Mn3Rh4Sb3 (manganese rhodium antimonide) (space group Imm2, no. 44)
functional: r2SCAN+rVV10
volume: 17.2 Å³ per atom

K2CrF5 (potassium chromium fluoride) (space group P4/mmm, no. 123)
functional: r2SCAN+U+rVV10
theoretical density: 2.85 g cm⁻³
formation energy ΔEcp relative to the most competing phases: 39 meV/atom

Fe2AlSi2 (space group Pcca)
functional: DFT (r2SCAN)
theoretical density: 5.30 g cm⁻³
formation energy ΔEcp relative to the most competing phases: 141 meV/atom
cohesive energy: 4.60 eV/atom
DOS at EF: 0.16 per eV per atom

LiMnO2 (space group Cm)
functional: r2SCAN+U
site magnetic moment (max.): 3.28 Bohr magnetons
volume magnetization μ0M: 0.00 T
energy of the lowest non-ferromagnetic order relative to the ferromagnetic state: -47 meV per magnetic atom
lab value: LiMnO2 (Pmmn): ordered moment 3.69 μB (for Mn, at 11 K, by neutron diffraction, on a powder)

LiBaInP2 (lithium barium indium phosphide) (space group I-4m2, no. 119)
functional: HSEsol
computed smallest valence-to-conduction band separation at the same k-point: 1.10 eV
theoretical density: 4.74 g cm⁻³
formation energy ΔEcp relative to the most competing phases: -34 meV/atom

K3BP2 (space group C2/c, no. 15)
functional: DFT (PBE)
theoretical density: 1.77 g cm⁻³
formation energy ΔEcp relative to the most competing phases: -71 meV/atom
cohesive energy: 3.05 eV/atom
lab value: K3BP2 (monoclinic): density 1.802 g/cm³ (single crystal, X-ray density)

Li2FeW2O8 (lithium iron tungsten oxide) (space group P-1, no. 2)
functional: r2SCAN+U
site magnetic moment (max.): 3.42 Bohr magnetons
volume magnetization μ0M: 0.00 T
energy of the lowest non-ferromagnetic order relative to the ferromagnetic state: -2 meV per magnetic atom

Cs2BaF4 (cesium barium fluoride) (space group Pbam, no. 55)
functional: hybrid DFT (HSE06)
magnetic moment: 0.00 μB/atom

SbSF (space group P21)
functional: r2SCAN+D4
volume: 21.0 Å³ per atom

SrCrO2 (strontium chromium oxide) (space group Amm2, no. 38)
functional: r2SCAN+U
computed E_gap: 1.30 eV

K2PdAs2 (potassium palladium arsenide) (space group Cmcm, no. 63)
functional: DFT (r2SCAN)
magnetic moment: 0.11 μB/atom

ScPtCu (space group Cmcm)
functional: DFT (r2SCAN)
volume: 16.4 Å³ per atom

MgCuP (magnesium copper phosphide) (space group Pnma, no. 62)
functional: DFT (r2SCAN)
energy release (−ΔE) on reactive uptake of O2: 9.41 eV per molecule
first-step O2 uptake by mass: 13.5 %

NbFeAs (niobium iron arsenide) (space group Pnma, no. 62)
functional: DFT (r2SCAN)
magnetic moment: 0.00 μB/atom

CdZnS2 (cadmium zinc sulfide) (space group I-42d, no. 122)
functional: r2SCAN+rVV10
energy release (−ΔE) on reactive uptake of O2: 3.97 eV per molecule
first-step O2 uptake by mass: 26.5 %

KNaPdTe2 (potassium sodium palladium telluride) (space group Imm2, no. 44)
functional: hybrid DFT (HSE06)
computed E_gap: 0.73 eV

Y-Ru-Ir-Ga compound Y2RuIrGa2 (space group Pmc21, no. 26)
functional: DFT (PBE)
formation energy: -0.69 eV/atom

CsBaPdS7 (cesium barium palladium sulfide) (space group Cm, no. 8)
functional: r2SCAN+rVV10
magnetic moment: 0.00 μB/atom

(C2H3N)(CNI) (space group R3m, no. 160)
functional: r2SCAN+D4
volume: 16.2 Å³ per atom

TiMnCuBe3 (space group R3m)
functional: DFT (r2SCAN)
site magnetic moment (max.): 3.11 Bohr magnetons
volume magnetization μ0M: 0.36 T
absolute spin polarisation at the Fermi level: 92 %
energy of the lowest non-ferromagnetic order relative to the ferromagnetic state: 247 meV per magnetic atom

NiMn(CN)3 (space group C2/m, no. 12)
functional: DFT (r2SCAN)
formation energy: 0.14 eV/atom

GeAsH4Cl3 (space group P1, no. 1)
functional: r2SCAN+D4
formation energy: -0.44 eV/atom

Re-Rh-Al compound Re2RhAl2 (space group I4/mmm, no. 139), spin-paired calculation
functional: DFT (r2SCAN)
bulk modulus B: 253 GPa

sodium chloride
functional: r2SCAN, for its lowest face
surface energy γ: 0.20 J/m^2
ionization potential of the surface: 7.01 eV

scheelite-type sodium perrhenate, gap: G0W0, wavelength: 589, thickness: 500
functional: r2SCAN with independent particles and G0W0's gap, at long wavelengths
n(0) (IPA): 1.85
independent-particle birefringence Δn in the long-wavelength limit: 0.008

YRe4B4 (yttrium rhenium boride) (space group P42/n, no. 86)
functional: DFT (PBE)
volume: 12.9 Å³ per atom

Nb3B (space group Pm-3n)
functional: DFT (r2SCAN)
bulk modulus B: 191 GPa

spinel magnesium chromite
functional: r2SCAN+U, quasi-harmonic to first order
orientation-averaged CLTE at 300 K calculated with r²SCAN+U: 4.8 ppm/K
average linear CTE (300–1000 K, r2SCAN+U): 6.5 ppm/K
average Grüneisen parameter at 300 K (r2SCAN+U): 0.92
αK_T at 300 K from r²SCAN+U: 2.60 MPa/K
lab value: linear thermal expansion coefficient 6.9 10⁻⁶/K

Heusler Co2FeSi, transition: Curie
functional: PBE linear response, mean field
TC^MFA (linear response): 1487 K

RbHgCl3 (rubidium mercury chloride) (space group Pm-3m, no. 221)
functional: DFT (r2SCAN)
shear modulus of elasticity: 12 GPa
modulus of elasticity in tension: 32 GPa

Th-Ir compound Th7Ir3 (space group P63mc, no. 186)
functional: DFT (r2SCAN)
theoretical density: 13.19 g cm⁻³
formation energy ΔEcp relative to the most competing phases: -50 meV/atom
cohesive energy: 7.00 eV/atom
DOS at EF: 1.06 per eV per atom

CsZr2Se4 (cesium zirconium selenide) (space group P2/m, no. 10), spin-paired calculation
functional: DFT (PBE)
volume: 32.2 Å³ per atom